According to rVV10, C8H8N2O2 (C2/c) (3 GPa) (remark: doubtful) has a directional harmonic mean hole mass ⟨1/m_h*⟩⁻¹ of 2.661 m_0.
At the optB88-vdW level, CoAlCl6 (C2/c) (remark: doubtful) shows a directional harmonic mean hole mass ⟨1/m_h*⟩⁻¹ of 8.206 m_0.
At the r2SCAN level, Ga2S2Te (I41md) (-3% biaxial strain in the (110) plane) shows a directional harmonic mean hole mass ⟨1/m_h*⟩⁻¹ of 0.539 m_0.
According to HLE16, Sc3Al2Ga2N7 (R3m) has a directional harmonic mean hole mass ⟨1/m_h*⟩⁻¹ of 0.680 m_0.
At the r2SCAN+D4 level, C12H12S4 (P2_1/c) shows a directional harmonic mean hole mass ⟨1/m_h*⟩⁻¹ of 0.859 m_0.
At the r2SCAN+rVV10 level, PbCd4S3Se2 (Imm2) shows a directional harmonic mean hole mass ⟨1/m_h*⟩⁻¹ of 1.494 m_0.
According to optB88-vdW, Ag3Zn2F7 (I4/mmm) (8 GPa) has a directional harmonic mean hole mass ⟨1/m_h*⟩⁻¹ of 4.015 m_0.
At the optB88-vdW level, ordered TlGaSe0.5Te1.5 (Fmm2) shows a directional harmonic mean hole mass ⟨1/m_h*⟩⁻¹ of 0.369 m_0.
According to PBEsol, La2YIn3S6 (C2/m) has a directional harmonic mean hole mass ⟨1/m_h*⟩⁻¹ of 0.324 m_0, a VRH shear modulus G of 22.15 GPa, a modulus of elasticity (Hill average) of 57.02 GPa, a ν_H of 0.287 and a longitudinal sound velocity v_l (polycrystalline) of 3.968 km/s.
At the TPSS level, Ba2SrTi3O9 (Cm) (remark: doubtful) shows a directional harmonic mean hole mass ⟨1/m_h*⟩⁻¹ of 1.189 m_0.
At the r2SCAN+D3(BJ) level, WS2 (P-6m2) (+1.5% biaxial strain in the (0001) plane, other dimensions held) shows a directional harmonic mean hole mass ⟨1/m_h*⟩⁻¹ of 0.659 m_0, a strain energy per atom of 7.549 meV/atom and a ⟨σ_∥⟩ (tension positive) of 4.351 GPa. In the lab, WS2 (single-layer 2H, P63/mmc) shows a hole mass of 0.45 m_e (monolayer, doped, 85 K, ARPES).
At the PBEsol level, Zr3Pt2NiGe3 (P3m1) ((11-20) plane strained biaxially by -0.5%) shows a directional harmonic mean hole mass ⟨1/m_h*⟩⁻¹ of 0.541 m_0, a strain energy per atom of 0.774 meV/atom and a ⟨σ_∥⟩ (tension positive) of -1.363 GPa.